Computed values

LDA+SOC predicts that TaNi2Ga (Fm-3m) has a calculated VBM–CBM gap of 0.00 eV.
r2SCAN predicts that tetragonal Ni-Pt-Rh compound Ni5PtRh2 (I4/mmm, tetragonal) has a cell volume per atom of 12.2 A^3/atom.
PBEsol gives CsGaTe2 (C2) a cell volume per atom of 45.6 A^3/atom. Experiment gives CsGaTe2 (C2/c) a volume of 38.40 Å³/atom (diffraction).
r2SCAN predicts that orthorhombic CoPt3O6 (cobalt platinum oxide) (Cmmm, orthorhombic) (at 4 GPa) (remark: not the ground state) has a net magnetic moment μ of 0.30 μB/atom.
r2SCAN gives tetragonal Hf-Al compound Hf2Al (I4/mcm, tetragonal) a length of lattice vector a of 6.794 Å, a c of 5.260 Å, a calculated density of 10.51 g/cm³, an average nearest-neighbor distance of 2.808 Å and a mean bond length at the Al site for 10-fold coordination of 2.843 Å. Experimentally, Hf2Al (I4/mcm) has a = 6.775 Å (polycrystal, X-ray powder diffraction) and a density of 10.283 g/cm³ (X-ray).
CHGNet 0.3.0+D3(BJ) (machine-learned potential) predicts that monoclinic SO2 (sulfur dioxide) (P2_1, monoclinic) (at 1.5 GPa) (remark: doubtful: it relaxed to a cell whose proportions differ from the given one's by over 8%) has a wavenumber of the lowest-lying optical phonon at the Brillouin zone centre (negative if imaginary) of 82.29 cm⁻¹.
HSE06 gives monoclinic ZnAu2GeS2Se2 (C2, monoclinic) a calculated VBM–CBM gap of 1.46 eV.
PBEsol predicts that tetragonal Lu2AsPO8 (I-4m2, tetragonal) has a cell volume per atom of 12.1 A^3/atom.
BLYP gives tetragonal CsCaAs (cesium calcium arsenide) (P4/nmm, tetragonal) a cell volume per atom of 39.6 A^3/atom.
MS2 predicts that trigonal RbYS2 (rubidium yttrium sulfide) (P-3m1, trigonal) (same cell size and shape as RbScS2) has a calculated VBM–CBM gap of 2.46 eV. As measured, RbYS2 (R-3m) has a band gap of 4.04 eV (doped, band edge in photoluminescence excitation).
r2SCAN+D3(BJ) gives monoclinic VZnBr4 (vanadium zinc bromide) (C2/m, monoclinic) (same cell size and shape as VCdBr4) a net magnetic moment μ of 0.50 μB/atom.
optB88-vdW gives tetragonal VNO (I4_1md, tetragonal) a harmonic average of the effective mass of holes over crystal directions of 0.366 m0.
r2SCAN gives triclinic In2GaAlSb3P (P1, triclinic) (remark: doubtful) an electron effective mass m* of 0.06 m0.
PET-OMat-S (machine-learned potential) predicts that tetragonal Nb-Au compound NbAu (P4/mmm, tetragonal) has a Voigt–Reuss–Hill shear modulus of 69.76 GPa, a Hill-averaged Young's modulus of 184.7 GPa, an elastic constant C11 of 243.5 GPa, an elastic constant C12 of 132.3 GPa, an elastic constant C13 of 139.2 GPa and an elastic constant C33 of 263.7 GPa.
OFR2 gives tetragonal Ru3ZnSiGe (I4/mmm, tetragonal) a calculated VBM–CBM gap of 0.00 eV.
r2SCAN gives Sn2Si3 (Imm2) a cell volume per atom of 25.6 A^3/atom.
HSE06 gives rhombohedral Mg2Zn3S2Te3 (R3m, rhombohedral) a cell volume per atom of 26.7 A^3/atom.
PET-OMat-S (machine-learned potential) gives monoclinic In3Ga4SbAs6 (Cm, monoclinic) a wavenumber of the lowest-lying optical phonon at the Brillouin zone centre (negative if imaginary) of 39.50 cm⁻¹.
optB88-vdW gives cubic Y-La-Pd-Cu compound YLaPdCu (F-43m, cubic) a cell volume per atom of 23.0 A^3/atom.
r2SCAN predicts that CdMgZn3STe4 (Cm) has an electron effective mass m* of 0.14 m0.
HSE06 gives tetragonal Ca-La-Pr-Zn compound CaLaPrZn (I4/mmm, tetragonal) a calculated VBM–CBM gap of 0.00 eV.
RS-DDH gives orthorhombic CdMgSSe (Pmn2_1, orthorhombic) a calculated VBM–CBM gap of 3.27 eV.
TM predicts that Ca3PdAg2 (P4/mmm) has a cell volume per atom of 23.4 A^3/atom.
PBEsol gives hexagonal Mo2SnC (molybdenum tin carbide) (P-6m2, hexagonal) a Debye temperature derived from elastic moduli of 450.2 K.